* Pt-Bi compound PtBi2 (P-3m1, no. 164), started as P-3m1: PBEsol volume 26.4 Å³/atom [experiment: PtBi2 (Pa-3): volume = 25.09 Å³/atom (diffraction)]
* ordered Sn0.5Si0.5O2 (P2, no. 3): PBE bulk modulus 25 GPa
* CuCo2 (C2/m): PET-OMat-S (machine-learned potential) volume 11.2 Å³/atom
* Co-Ag-Al compound CoAgAl2 (P4/mmm, no. 123), spins alternating (100) planes: PBEsol density 6.711 g/cm³, mean distance to the nearest neighbour 2.544 Å